Calculated properties

CuPt-ordered In₂PAs by GGA-PBE (remark: doubtful: so small a gap may close between the k-points) -> theoretical E_gap 0.09 eV
LaFeS₃ in R3m, at 3 GPa by GGA-PBE -> average volume per atom 18.7 Å^3/atom
GdMn8Fe4 in I4/mmm by PBE+U -> ΔEf 0.03 eV/atom
NiCu5 in C2/m, -1% biaxial strain in the (001) plane by GGA-PBEsol -> average volume per atom 10.9 Å^3/atom
La₂ZnTiO₆ in R3̄, -1% biaxial strain in the (0001) plane by CHGNet 0.3.0 (machine-learned potential) -> ΔE vs. the undeformed cell 1.978 meV/atom, direction-averaged in-plane stress σip (positive for tension) -2.522 GPa
palladinite (PdO) by GGA-PBEsol -> B0 184 GPa
NbTaSeTe3 in P3m1 by vdW-DF2 -> average volume per atom 30.4 Å^3/atom
SnPbO₂ in Cmc2₁ by HSE06@PBE -> theoretical E_gap 2.24 eV
NiO in R3̄m, +1% biaxial strain in the (11-20) plane by PET-OMat-S (machine-learned potential) -> average volume per atom 9.5 Å^3/atom [observed: unstrained NiO (Fm-3m): volume 9.11 Å³/atom (diffraction)]
Mg₂CdZnO₄ in R3̄m by mBJ -> orientationally averaged effective hole mass (harmonic average) 1.587 m0
wurtzite AlN in P63mc by MACE-MPA-0 (machine-learned potential) -> average volume per atom 10.7 Å^3/atom [observed: volume 10.43 Å³/atom (diffraction)]
Fe₂SSe in P6̄m2 by GGA-PBE (remark: without LO-TO splitting) -> highest phonon wavenumber at q = 0 (without LO–TO splitting) 314 1/cm
tetragonal Zr₂Fe by LDA -> softest optical mode frequency at q = 0 (negative if unstable) 65.42 1/cm
LaBiAl₂O₆ in R32 by RPBE -> average volume per atom 11.4 Å^3/atom
TaNbC₂ in P6̄m2 by MACE-MPA-0 (machine-learned potential) -> G_Hill 77.40 GPa, Hill-averaged Young's modulus 212.9 GPa, elastic tensor component C11 392.4 GPa, elastic tensor component C12 328.2 GPa, elastic tensor component C13 146.2 GPa, elastic tensor component C33 537.0 GPa
Cd₅SSe₄ in R3m, +3% biaxial strain in the (001) plane, other dimensions held by MACE-MPA-0 (machine-learned potential) -> ΔE vs. the undeformed cell 14.52 meV/atom, direction-averaged in-plane stress σip (positive for tension) 2.489 GPa